DFT results

According to r²SCAN+rVV10, YSi2 (101) [I41/amd] on BiOF (001) [P4/nmm] has a closest atomic contact across the interface of 2.17 Å and an interfacial dipole energy of 0.0164 eV.
At the r²SCAN+rVV10 with HSE06 band edges level, P63/mmc Zr(0001) on P4/nmm AgLaOS(001) (remark: this method failed a lab check: a barrier's change between two metals on one substrate) shows an n-type Schottky barrier height of 0.437 eV and a p-type Schottky barrier height of 1.96 eV.
At the r²SCAN+rVV10 with HSE06 band edges level, the AlSb (110) [F-43m]/CaTiO3 (100) [Pnma] interface shows a valence band offset ΔEv (positive if lower in the substrate) of 2.98 eV and a conduction band offset ΔEc (positive if lower in the substrate) of 0.605 eV.
At the HSE06 with spin–orbit coupling level, the interface of In0.25Ga0.75As0.25Sb0.75 with In0.0625Ga0.9375As0.375Sb0.625 grown on GaSb(001) shows a conduction band offset ΔEc (positive if lower in the first layer) of -0.0603 eV, a valence band offset ΔEv (positive if lower in the second layer) of 0.00163 eV, a calculated bandgap of the first layer of 0.323 eV and a calculated bandgap of the second layer of 0.264 eV.
According to r²SCAN+rVV10 with HSE06 band edges, ML ZrS2 contacted by NiAl (110) (remark: this method failed a lab check: a barrier's change between two contacts, against spectra) has an n-type Schottky barrier height of 0.366 eV and a p-type Schottky barrier height of 1.62 eV.
According to r²SCAN+rVV10, Cu (100) [Fm-3m] on CaNb2O6 (010) [Pbcn] has a closest atomic contact across the interface of 1.94 Å and an interfacial dipole energy of 0.0468 eV.
According to r²SCAN+rVV10, YSi2 (103) [I41/amd] on Bi2Te2Se (0001) [R-3m] (remark: this method failed a lab check: work of separation) has an ideal work of separation of 0.437 J/m2.
According to r²SCAN+rVV10, ZrPtGe (001) [Pnma] on ZnF2 (110) [P42/mnm] (remark: this method failed a lab check: work of separation) has an ideal work of separation of 1.33 J/m2.
At the DFT (r2SCAN) level, Al with Ga in solid solution (500 K) shows a GB segregation free energy of -0.243 eV, a segregation energy at the most favorable site of -0.300 eV and a volume change per dissolved impurity atom of 0.991 Å³.
According to r²SCAN+rVV10, AuSn4 (001) [Ccce] on C (111) [Fd-3m] has a closest atomic contact across the interface of 2.26 Å.
At the r²SCAN+rVV10 level, Fm-3m MgS(100) on P42/mnm SnO2(100) shows an ideal work of separation of 0.520 J/m2, a closest atomic contact across the interface of 2.12 Å and an interfacial dipole energy of -0.540 eV.
According to r²SCAN+rVV10, Cu (100) [Fm-3m] on CaAl4O7 (100) [C2/c] has a closest atomic contact across the interface of 2.01 Å and an interfacial dipole energy of 1.44 eV.
According to r²SCAN+rVV10 with HSE06 band edges, a SnSb2Te4/MoTe2 heterobilayer has a conduction band offset ΔEc (positive if lower in the bottom layer) of -0.669 eV.
At the r²SCAN+rVV10 with HSE06 band edges level, the CaTe (100) [Fm-3m]/SrTiO3 (100) [Pm-3m] interface shows a valence band offset ΔEv (positive if lower in the substrate) of 3.23 eV and a conduction band offset ΔEc (positive if lower in the substrate) of 1.92 eV.
According to DFT (r2SCAN), a Fe2YSi2(116) slab (I4/mmm) has an E_vac − EF of 3.99 eV.
According to r²SCAN+rVV10 with HSE06 band edges, the AlGaN2 (010) [Pmc21] [wurtzite (10-10)]/Ba2TiSi2O8 (110) [P4bm] interface has a valence band offset ΔEv (positive if lower in the substrate) of 1.59 eV and a conduction band offset ΔEc (positive if lower in the substrate) of 0.115 eV.
At the r²SCAN+rVV10 level, Pnnm CuSe2(101) on I-4 Ni3P(110) shows an ideal work of separation of 1.54 J/m2, a closest atomic contact across the interface of 2.26 Å and a work function of the film minus that of the substrate of 0.442 eV.
At the r²SCAN+rVV10 level, HfN (100) [Fm-3m] on ZrSe2 (0001) [P-3m1] shows a closest atomic contact across the interface of 2.74 Å and an interfacial dipole energy of -3.00 eV.
At the r²SCAN+rVV10 with HSE06 band edges level, the Al2O3 (100) [C2/m]/In6WO12 (11-20) [R-3] interface shows a valence band offset ΔEv (positive if lower in the substrate) of -0.672 eV and a conduction band offset ΔEc (positive if lower in the substrate) of 2.25 eV.
At the r²SCAN+rVV10 level, double-layer CaTeO3 shows a W_sep of 0.346 J/m2, a tangential stiffness of 47.5 GPa/nm and an interlayer gap between outermost atomic planes of 2.09 Å.
According to HSE06 with spin–orbit coupling, the interface of InP with In0.9375Al0.0625As0.4375P0.5625 grown on InP(001) has a conduction band offset ΔEc (positive if lower in the first layer) of -0.118 eV, a valence band offset ΔEv (positive if lower in the second layer) of -0.233 eV, a calculated bandgap of the first layer of 1.38 eV and a calculated bandgap of the second layer of 1.03 eV.
At the r²SCAN+rVV10 level, OsAl2 (110) [I4/mmm] on GaAs (110) [F-43m], coincidence cell 3 shows an ideal work of separation of 1.77 J/m2, a closest atomic contact across the interface of 2.47 Å and an interfacial dipole energy of -0.0543 eV.
Experimentally, Nb2Bi2SrO9 (Cmc21) has a volume of 13.53 Å³/atom (diffraction). According to DFT (r2SCAN), Aurivillius-phase Nb2Bi2SrO9 (Cmc21) has a mean atomic volume of 13.9 Å3/atom.
At the r²SCAN+rVV10 level, Hf3AlN (001) [Cmcm] on ThO2 (111) [Fm-3m] shows a closest atomic contact across the interface of 1.95 Å and an interfacial dipole energy of 1.66 eV.
According to r²SCAN+rVV10 with HSE06 band edges, MoO2 (010) [P21/c]/ZrS2 (0001) [P-3m1] (remark: this method failed a lab check: a barrier's change between two metals on one substrate) has an n-type Schottky barrier height of 0.249 eV and a p-type Schottky barrier height of 1.42 eV.
At the HSE06 with r²SCAN's spin-orbit shift level, a SnO/PtSe2 heterobilayer shows a calculated bandgap of the bottom layer of 1.74 eV and a calculated bandgap of the top layer of 3.96 eV.
According to r²SCAN+rVV10, PdAs2 (110) [Pa-3] on BAs (110) [F-43m] (remark: this method failed a lab check: work of separation) has an ideal work of separation of 1.65 J/m2.
According to r²SCAN+rVV10, MnGa (001) [P4/mmm] on Sm2O2S (0001) [P-3m1], coincidence cell 2 has a closest atomic contact across the interface of 1.97 Å.
At the r²SCAN+rVV10 level, TaSb2 (10-1) [C2/m] on La (0001) [P63/mmc] shows an ideal work of separation of 2.29 J/m2, a closest atomic contact across the interface of 2.99 Å and a work function of the film minus that of the substrate of 1.55 eV.
At the r²SCAN+rVV10 with HSE06 band edges level, MoO2 (101) [P42/mnm]/HoNiSb (110) [F-43m] (remark: this method failed a lab check: a barrier's change between two metals on one substrate; 4f levels left out) shows an n-type Schottky barrier height of 0.309 eV and a p-type Schottky barrier height of 0.105 eV.
According to r²SCAN+rVV10 with HSE06 band edges, the BaSb2O6 (10-11) [P-31m]/Al2O3 (01-12) [R-3c] interface has a valence band offset ΔEv (positive if lower in the substrate) of -0.296 eV and a conduction band offset ΔEc (positive if lower in the substrate) of -3.63 eV.
At the r²SCAN+rVV10 level, Ni (111) bonded to monazite-type LaPO4 (010) shows an interfacial distance of 1.71 Å.